{"formula": "Cs3As", "sg": "P63cm", "case": "neutral Cs vacancy (next to 3 As and 9 Cs), 24-atom cell", "xc": "r2SCAN", "calculated largest energy gap near the Fermi level [eV]": 0.395, "calculated energy gap between occupied and unoccupied states [eV]": 0.000}
{"formula": "AgCNO", "sg": "Cmcm, no. 63", "xc": "DSH", "calculated largest energy gap near the Fermi level [eV]": 4.650, "calculated energy gap between occupied and unoccupied states [eV]": 4.650, "expt.": "optical gap = 4.0 eV (optical)"}
{"formula": "KLi2Sb", "sg": "R3m, no. 160", "case": "bismuth replacing antimony (Bi_Sb), 1 out of 8", "xc": "HSE06", "calculated largest energy gap near the Fermi level [eV]": 0.895, "calculated energy gap between occupied and unoccupied states [eV]": 0.895}
{"formula": "Ca2LaO6Ta", "sg": "R-3, no. 148", "case": "molybdenum replacing tantalum (Mo_Ta), 1 out of 7", "xc": "r2SCAN", "calculated largest energy gap near the Fermi level [eV]": 2.489, "calculated energy gap between occupied and unoccupied states [eV]": 0.639}
{"formula": "FLaS", "sg": "Pnma, no. 62", "case": "chlorine replacing fluorine (Cl_F), 1 out of 8", "xc": "HSE06", "calculated largest energy gap near the Fermi level [eV]": 3.921, "calculated energy gap between occupied and unoccupied states [eV]": 3.921, "expt.": "undoped FLaS (P4/nmm): band gap = 2.8 eV (optical absorption edge)"}
{"formula": "Cd2ZnSSe2", "sg": "Pm", "xc": "SCAN+rVV10", "calculated largest energy gap near the Fermi level [eV]": 1.042, "calculated energy gap between occupied and unoccupied states [eV]": 1.042}
{"formula": "SrGe2I6", "case": "neutral I vacancy (next to 3 Ge) in a sheet, 27-atom cell", "xc": "HSE12s", "calculated largest energy gap near the Fermi level [eV]": 1.529, "calculated energy gap between occupied and unoccupied states [eV]": 0.507, "total spin moment ms of the cell [μ_B]": 1, "largest local magnetic moment (spin contribution) [μ_B]": 0.133}
{"formula": "O4SiZn2", "sg": "I-42d, no. 122", "case": "platinum replacing silicon (Pt_Si), 1 out of 4", "xc": "r2SCAN0", "calculated largest energy gap near the Fermi level [eV]": 3.438, "calculated energy gap between occupied and unoccupied states [eV]": 3.438, "total spin moment ms of the cell [μ_B]": 2, "largest local magnetic moment (spin contribution) [μ_B]": 0.987, "expt.": "undoped O4SiZn2 (willemite, R-3): band gap = 5.4 eV"}
{"formula": "CdK2N12", "sg": "C2/m, no. 12", "xc": "DD-r2SCANH", "calculated largest energy gap near the Fermi level [eV]": 6.432, "calculated energy gap between occupied and unoccupied states [eV]": 6.432}
{"formula": "Na2LiTlCl6", "sg": "R3", "case": "neutral Tl vacancy, 40-atom cell", "xc": "DD-r2SCANH", "calculated largest energy gap near the Fermi level [eV]": 4.681, "calculated energy gap between occupied and unoccupied states [eV]": 4.681, "total spin moment ms of the cell [μ_B]": 3, "largest local magnetic moment (spin contribution) [μ_B]": 0.452}
{"formula": "perovskite CuSeO3", "sg": "Pnma", "case": "Te substituting for Se, 12.5% Te", "xc": "HSE06", "remark": "doubtful", "calculated largest energy gap near the Fermi level [eV]": 2.961, "expt.": "undoped CuSeO3 (phase not stated): band gap = 3.9 eV"}
{"formula": "PbGe2Br6", "sg": "R-3m", "xc": "B1WC", "calculated largest energy gap near the Fermi level [eV]": 2.939, "calculated energy gap between occupied and unoccupied states [eV]": 2.939}
{"formula": "Ag2BaSe4Si", "sg": "I-42m, no. 121", "case": "cadmium replacing silver (Cd_Ag), 25% Cd-doped", "xc": "TASK", "calculated largest energy gap near the Fermi level [eV]": 0.839, "calculated energy gap between occupied and unoccupied states [eV]": 0.000, "expt.": "undoped Ag2BaSe4Si (tetragonal, I-42m): band gap = 1.83 eV"}
{"formula": "Li2HgBr4", "sg": "P-42m", "xc": "PBEsol", "calculated largest energy gap near the Fermi level [eV]": 2.104, "calculated energy gap between occupied and unoccupied states [eV]": 2.104}
{"formula": "ordered ZrBr2.5Cl0.5", "sg": "Amm2, no. 38", "case": "titanium replacing zirconium (Ti_Zr), 1 out of 8", "xc": "B3PW91", "remark": "doubtful: the k-mesh, or the interpolation on it, may be too coarse", "calculated largest energy gap near the Fermi level [eV]": 0.621, "calculated energy gap between occupied and unoccupied states [eV]": 0.000}
{"formula": "CdHg5S6", "sg": "P1, no. 1", "case": "neutral mercury vacancy (V_Hg) (site 3 of 3), supercell of 24 atoms", "xc": "N12-SX", "calculated largest energy gap near the Fermi level [eV]": 1.692, "calculated energy gap between occupied and unoccupied states [eV]": 0.411, "total spin moment ms of the cell [μ_B]": 0.000, "largest local magnetic moment (spin contribution) [μ_B]": 0.002}